Simulation summary

Crystal & Symmetry & Case & Theory & Remark & Result & observed \\
\hline
BaPd2Cu3 & P6/mmm, #191 & Ag_Pd center, 1 in 12 & DFT (PBEsol) & - & density of electronic states g(E) within roughly 0.4 eV on either side of the Fermi level 0.298 states/eV per atom & - \\
YCo2AlC(100) surface & Cmcm, #63 & 7.6 Å film & DFT (r2SCAN) & - & theoretical electronic band gap 0.00 eV & - \\
Ca4IrPt & C2/c, #15 & - & SevenNet-l3i5 (machine-learned potential) & - & ΔHf -0.59 eV atom⁻¹ & - \\
Ba3Ga2Si4 & C2/m & - & DFT (r2SCAN) & - & density of electronic states g(E) within roughly 0.4 eV on either side of the Fermi level 0.402 states/eV per atom & - \\
Hg2ZnSTe2 & P3m1, #156 & - & DFT (PBEsol) & - & cell volume per atom 29.0 Å³ per atom & - \\
LiCrBr4 & P2/m & sheet, 2 layers & hybrid DFT (HSE06) & - & theoretical electronic band gap 2.34 eV & - \\
InGaSb2 & Pmc21 & (110) surface, 11.6 Å film & DFT (PBEsol) & - & EA 4.02 eV & - \\
Ir2Ni5Ga & Fmmm, #69 & - & DFT (PBEsol) & - & Debye temperature ΘD from the average sound velocity 397.5 K & - \\
4H-silicon carbide & - & Cd_Si center (site 2 of 2), 1 in 16 & DD-r²SCANH & - & theoretical largest eigenvalue gap in the neighborhood of the Fermi level 1.444 eV; theoretical HOMO-LUMO gap 0.000 eV & undoped SiC (4H polytype, P63mc): band gap = 3.26 eV \\
KRbSn2SO2 & C2/m, #12 & - & r²SCAN0 & doubtful: it includes the strain energy of another functional's geometry & formation energy referenced to the R-3m phases of KRbSn2O3 and KRbSn2S3 19.83 meV atom⁻¹ & - \\
Ga3AlSe3S & P63mc, #186 & - & r²SCAN+D3(BJ) & - & a 3.707 Å; length of lattice vector c 32.01 Å & - \\
Rh4Co5(110) surface & I4/mmm, #139 & 10.8 Å film & HISS & - & density of electronic states g(E) within roughly 0.2 eV on either side of the Fermi level 0.250 states/eV per atom; DOS spin polarization near EF -35.31 %; maximum site-projected spin moment 2.402 μB & - \\
Ta2Ru3IrAl2 & P4mm & (110) surface, 4.3 Å film & DFT (PBEsol) & - & theoretical electronic band gap 0.00 eV & - \\
TiCoGe & Cmc21, #36 & - & hybrid DFT (HSE06) & - & density of electronic states g(E) within roughly 0.4 eV on either side of the Fermi level 0.590 states/eV per atom & - \\
LaNi2PN & Cmcm, #63 & - & BEEF-vdW & - & density of electronic states g(E) within roughly 0.4 eV on either side of the Fermi level 0.673 states/eV per atom & - \\
SrCaCl4 & Cmmm, #65 & - & SevenNet-0 (machine-learned potential) & - & cell volume per atom 31.9 Å³ per atom & - \\
BiSbAs2 & Pm & neutral As vacancy (next to 2 Bi and 4 Sb), 32-atom cell & OFR2 & - & density of electronic states g(E) within roughly 0.4 eV on either side of the Fermi level 0.224 states/eV per atom & - \\
V2MnPd8 & C2/m & (100) surface, 13.2 Å film & r²SCAN+rVV10 & - & E_vac − EF 4.17 eV & - \\
Dy3PdIn5 & P-62m & - & DFT (PBEsol) & - & net magnetic moment μ 1.58 μB/atom & - \\
Co2AgCu(100) surface & I4/mmm, #139 & 3.6 Å film & DFT (PBEsol) & - & density of electronic states g(E) within roughly 0.2 eV on either side of the Fermi level 0.999 states/eV per atom; maximum site-projected spin moment 1.852 μB & - \\
InGaAl3As5 & Cm, #8 & Vac_As× center (site 4 of 5), 30-atom cell, from the pure elements & PET-OMat-S (machine-learned potential) & - & E_form 3.13 eV & - \\
Rh2S3 & Pbcn & (010) surface, 8.9 Å film & DFT (r2SCAN) & - & EA 5.61 eV & - \\
La2PdZn4Ga3 & P-4m2, #115 & Pd_Zn× center (site 3 of 3), 30-atom cell, from the pure elements & BEEF-vdW & doubtful: it includes the strain energy of another functional's geometry & E_form -0.32 eV & - \\
tetragonal BaO2 & I4/mmm & Sc substituting for Ba, 8.33% Sc & hybrid DFT (HSE06) & - & a 3.807 Å; length of lattice vector c 6.795 Å; average bond length at the dopant site (10 nearest neighbors) 2.521 Å; relative variation of the volume per atom -0.870 % & - \\
Y6Te3Se2 & C2/m, #12 & P_Se center, 1 in 6 & hybrid DFT (HSE06) & - & substitutional energy -0.02 eV & - \\
Sn2PtSe6 & R-3, #148 & - & vdW-DF3-opt2 & - & theoretical minimum direct energy gap 0.807 eV & - \\
BaZn2Sb2 & P4/nmm, #129 & - & PET-OMat-S (machine-learned potential) & - & B0 44 GPa & - \\
KNdW2O8 (potassium neodymium tungstate) & C2/m, #12 & - & DD-r²SCANH & doubtful & theoretical largest eigenvalue gap in the neighborhood of the Fermi level 5.811 eV; theoretical HOMO-LUMO gap 5.811 eV & - \\
BaSrZn2SiSn(11-20) surface & P3m1, #156 & 8.9 Å film & hybrid DFT (HSE06) & doubtful: this k-mesh is coarse for a metal & ionization potential (IP) 3.51 eV & - \\
LaYAuZn & P4mm & - & DFT (PBEsol) & - & B0 70 GPa & - \\
V5S8 (pentavanadium octasulfide) & C2/m, #12 & Cl_V center (site 3 of 3), 1 in 10 & DFT (r2SCAN) & - & a 11.09 Å; length of lattice vector b 7.007 Å; length of lattice vector c 8.032 Å; average bond length at the dopant site (6 nearest neighbors) 2.851 Å; relative variation of the volume per atom 5.595 % & - \\
RuPt9Pd2 & P4/mmm, #123 & Au_Pt center (site 1 of 4), 1 in 18 & TM & doubtful: it includes the strain energy of another functional's geometry & substitutional energy 0.63 eV & - \\